Computed values

compound, space group, method, remark, result, experimental value
KInSe2, No. 15, RPBE, -, E_form -0.90 eV per atom, -
rocksalt sodium fluoride, -, DFT-HSE06, -, maximum Gamma-point phonon wavenumber with the LO-TO correction 410 cm⁻¹; longitudinal-optical (LO) phonon frequency at the Brillouin zone center 410 cm⁻¹, zone-centre LO phonon 414 cm⁻¹ (infrared reflectivity oscillator fit)
rubidium tetrachloroaurate(III), No. 15, r2SCAN0, -, E_form -1.13 eV per atom, formation enthalpy -614 kJ/mol (isoperibol solution calorimetry)
rocksalt chromium(III) nitride, -, HSE06+D3, -, bulk modulus 291 GPa, "bulk modulus 257 GPa (powder, 300 K, synchrotron X-ray diffraction in a large-volume press)"
hexagonal dipraseodymium trioxide, -, B3LYP, 4f levels left out, calculated minimum direct energy gap 5.94 eV, -
Cr5Si3, I4/mcm, vdW-DF-cx, -, net magnetization 0.00 μB/atom, -
orthorhombic lead hafnium oxide, No. 55, optB86b-vdW, -, lattice constant a 5.854 Å; unit-cell parameter b 11.749 Å; cell length c 8.196 Å, "a = 5.84, b = 11.7, c = 8.19 Å (single crystal, 295 K, single-crystal X-ray diffraction, on the paper's own axes)"
Sc5Ge3, P63/mcm, DFT-r2SCAN, -, E_form -0.92 eV per atom, -